Calculated properties

When Al2AsP (P-4m2) is calculated with r2SCAN, the mean atomic volume is 22 A^3/atom.
We ran r2SCAN on PaMnSi (Pnma) and found that its mean atomic volume is 18 A^3/atom.
When monoclinic C6H2N2TeBr2 (No. 14) is calculated with r2SCAN, the mean atomic volume is 16 A^3/atom. Experiment gives it a volume of 15.43 Å³/atom (173 K, diffraction).
When tetragonal Bi2CaOTi2 (No. 123) is calculated with r2SCAN, the mean atomic volume is 22 A^3/atom.
When monoclinic CN2Ti6 (No. 12) is calculated with r2SCAN, the mean atomic volume is 13 A^3/atom.
When orthorhombic distrontium silicide (No. 62) is calculated with r2SCAN, the mean atomic volume is 33 A^3/atom. When it is measured, the volume is 33.35 Å³/atom (diffraction).
We ran r2SCAN on hexagonal Fe2Gd2I (No. 194) and found that its mean atomic volume is 25 A^3/atom.
When Ag2SiTe3 (Imm2) is calculated with r2SCAN+rVV10, the mean atomic volume is 30 A^3/atom.
We ran r2SCAN on hexagonal Co6MoTa (No. 187) and found that its mean atomic volume is 12 A^3/atom.
We ran r2SCAN on tetragonal BeS5Zn4 (No. 119) and found that its mean atomic volume is 18 A^3/atom.
When orthorhombic CaNa4O6U (No. 43) is calculated with r2SCAN, the mean atomic volume is 13 A^3/atom.
When cubic Be15Co8Hf6 (No. 225) is calculated with r2SCAN, the mean atomic volume is 11 A^3/atom.